Calculations on HfZrGe$_2$O$_8$ in Cm with RPBE (remark: doubtful) yield a hole effective mass (harmonic mean over directions) of 4.695 m0.
With GGA-PBEsol, we obtain for TiW in Pm$\bar{3}$m ((001) biaxial strain, ε = +0.5%) a DOS within ~0.2 eV of E$_F$ of 1.623 states/eV per atom, a ⟨v$_F$⟩ of 4.568 10⁵ m/s, an energy difference ΔE with respect to the unstrained lattice of 0.605 meV atom⁻¹ and a mean in-plane stress (negative in compression) of 1.091 GPa.
Calculations on ZnCuS$_2$ in P4/nmm (P = 2 GPa) with rev-vdW-DF2 yield a V/N of 18.3 Å³/atom.
With GGA-PBEsol, we obtain for Pb2BiVO6 in P4/mmm (at 3 GPa) (remark: not the ground state) a dilatation ΔV/V of -2.313 %.
With SevenNet-0 (machine-learned potential), we obtain for ilmenite-type ZnSnO3 in R-3 a ΔE$_f$ of -1.55 eV/atom.
Calculations on Pb$_2$OS in P$\bar{4}$m2 with rev-vdW-DF2 yield a ΔE$_f$ of -0.61 eV/atom.
Calculations on L12 Fe$_3$Ge ([110] axis strained uniaxially by -1%) with GGA-PBEsol yield a DOS within ~0.2 eV of E$_F$ of 0.756 states/eV per atom, a ⟨v$_F$⟩ of 2.397 10⁵ m/s, a spin polarization around the Fermi energy of -62.36 %, a maximum atom-resolved spin moment of 2.114 Bohr magnetons, an energy difference ΔE with respect to the unstrained lattice of 0.802 meV atom⁻¹ and a uniaxial tensile stress (negative in compression) of -2.161 GPa. In the lab, unstrained Fe3Ge (Pm-3m) shows an ordered moment of 2.2 μB (for Fe, magnetization and Mossbauer spectroscopy).
With LDA, we obtain for Cu$_4$Al$_3$ in C2/m (biaxially strained by +2% in the (001) plane, cell otherwise fixed) a calculated electronic band gap of 0.00 eV. Experiment gives unstrained Cu4Al3 (monoclinic) a band gap of 0 eV (metallic, no gap).
With HSE06, we obtain for cubic perovskite lead metastannate (P = 9 GPa) a calculated min. direct gap of 4.685 eV. Measurements on PbSnO3 (Fd-3m) at ambient pressure find a band gap of 2.8 eV (powder, UV-vis diffuse reflectance).
With r²SCAN, we obtain for CsCl-type GdAu (P = 4 GPa) a maximum atom-resolved spin moment of 6.858 Bohr magnetons.
Calculations on AuBiSe$_2$ in P3m1 (P = 4 GPa) with GGA-PBEsol yield an a-axis lattice constant of 4.154 Å, a c-axis lattice parameter of 6.834 Å, a mass density of 9.169 g cm⁻³, a mean nearest-neighbour distance of 2.684 Å, a shortest Bi–X distance (X in the first shell) of 2.844 Å and a d$_{max}$ from Bi to its first coordination shell of 2.906 Å.
Calculations on YAl$_4$N$_5$ in I4/m with PET-OMAD-S (machine-learned potential) yield a single-crystal elastic constant C44 of 135.5 GPa, a VRH Poisson's ratio of 0.244, a longitudinal sound velocity v$_l$ (polycrystalline) of 9.676 km s⁻¹, a speed of sound (shear waves, polycrystal) of 5.627 km s⁻¹ and a θ$_D$ from the mean sound velocity of 871.4 K.
Calculations on BaSrRu2O6 in P4/mmm (+2% uniaxial strain along [110]) with optB86b-vdW yield a magnetic moment of 0.36 μ_B/atom.
With GGA-PBE, we obtain for zincblende SnGe ([111] axis strained uniaxially by -0.5%) a DOS within ~0.2 eV of E$_F$ of 0.057 states/eV per atom, an energy difference ΔE with respect to the unstrained lattice of 0.196 meV atom⁻¹ and a uniaxial tensile stress (negative in compression) of -0.387 GPa.
Calculations on TaCo$_2$Al in P4/mmm with GGA-PBEsol yield a DOS within ~0.2 eV of E$_F$ of 0.720 states/eV per atom, a ⟨v$_F$⟩ of 3.743 10⁵ m/s, a G$_H$ of 98.33 GPa, an E$_{VRH}$ of 256.3 GPa, a single-crystal elastic constant C11 of 331.6 GPa and a single-crystal elastic constant C12 of 156.9 GPa.
With GGA-PBE, we obtain for CsCl-type RuSi in Pm-3m a mass density of 8.471 g cm⁻³, a mean nearest-neighbour distance of 2.543 Å, an a-axis lattice constant of 2.936 Å and an average distance from the Ru site to its 8 nearest neighbors of 2.543 Å. As measured, it has a density of 8.5 g/cm³ (β, B2) and a = 2.9 Å (α, CsCl type).